First-principles data

When Nb$_{6}$AuAl in Pm-3, #200 is calculated with r2SCAN (remark: the magnetic order is undecided), the largest atomic moment is 0.18 μB, the magnetisation is 0.16 T, the size of the spin polarisation at Fermi level is 4 % and the lead of parallel spins over the best other order is 3 meV per magnetic atom.

When PtBr$_{2}$F in Immm, #71 is calculated with r2SCAN, the least plasma energy over polarisations is 1.53 eV, the share of sunlight that a flat surface absorbs is 55 %, the plasmonic quality −ε1/ε2 at 1550 nm is 3.05, the reflectance at 1550 nm is 40 % and the contrast of the reflectance between polarisations at 1550 nm is 82 points.

When Li$_{10}$N$_{3}$Br in P-6m2, #187 is calculated with HSE06, the volume is 12.8 Å³ per atom.

When Cs$_{3}$LaI$_{4}$Br$_{2}$ in P-4, #81 is calculated with r2SCAN, the electronic permittivity is 3.26.

We ran HSE06 on Nb2O5 in C2 and found that its volume is 13.6 Å³ per atom. In the lab, Nb2O5 (C2/c) shows a volume of 11.91 Å³/atom (diffraction).

When Hf$_{6}$PbSn in Pm-3, #200 is calculated with r2SCAN, the density is 13.27 g/cm³, the energy above competing phases is 44 meV/atom, the cohesive energy is 5.68 eV/atom and the states at Fermi level is 1.04 per eV per atom.

When Ra$_{2}$MgF$_{6}$ in Fm-3m, #225 is calculated with HSE06, the calculated band gap is 8.88 eV.

When Sc$_{2}$IrH$_{2}$ in I4/mmm, #139 is calculated with r2SCAN, the plasma energy in r2SCAN is 3.82 eV, the resistivity at 300 K of a square wire 8 nm wide in r2SCAN is 21.8 μΩ cm, the phonon-limited resistivity at 77 K by Ziman's formula in r2SCAN is 1.15 μΩ cm, the rise of the phonon-limited resistivity with temperature at 300 K in r2SCAN is 0.434 % per K, the Drude lifetime of the electrons at 300 K in r2SCAN is 28.0 fs and the ratio of the highest to the lowest resistivity by direction in r2SCAN is 1.36.

When Ho$_{2}$VO$_{4}$(PO$_{4}$) in I-4m2, #119 is calculated with r2SCAN, the shear modulus is 61 GPa and the Young's modulus is 161 GPa.

We ran HSE06 on SnO$_{2}$ in I4/m, #87 and found that its calculated least direct gap is 3.85 eV. As measured, SnO2 (tetragonal, P42/mnm) has a band gap of 3.6 eV.

When K2Mg(TeO3)2 in R-3m is calculated with r2SCANh, the net magnetic moment is 0.00 μB per atom.

When TiMoRe in P-3m1, #164 (wavelength: 633, thickness: 10) is calculated with PBEsol, the least plasma energy over polarisations is 6.13 eV, the ratio of the second-greatest to the greatest of the three principal plasma energies is 1, the reflectance at 633 nm is 62 %, the plasmonic quality −ε1/ε2 at 633 nm is 0.05, the lightness L* is 82 and the redness a* is 0.00.